DFT-HSE06 run on Cu3V2O8 (P21/c), Ga substituting for Cu (site 1 of 2), 1 in 6 (remark: not the ground state) finished: calculated energy of the lowest unoccupied state relative to the highest occupied state = 0.000 eV, total spin moment ms of the cell = 4 μ_B, highest spin magnetic moment among all atomic sites = 0.673 μ_B
vdW-DF-cx run on rock-salt TiN finished: volume = 9.4 A^3/atom [lab value: volume = 9.49 Å³/atom (diffraction)]
DFT-PBEsol run on orthorhombic TiWHf₂O₈ (Immm, #71) finished: D(E) averaged from about 0.4 eV below to about 0.4 eV above EF = 0.467 states/eV per atom, spin polarisation near the Fermi level = 55.09 %, Hill-averaged shear modulus GH = 88.99 GPa, Hill-averaged Young's modulus = 236.2 GPa, highest spin magnetic moment among all atomic sites = 0.767 μ_B, Voigt-Reuss-Hill Poisson ratio ν_VRH = 0.327
DFT-HSE06 run on Ni₂Nb, thin (001)-oriented layer, around 11 Å in thickness, indices relative to the ordered structure's axes finished: calculated electronic band gap = 0.00 eV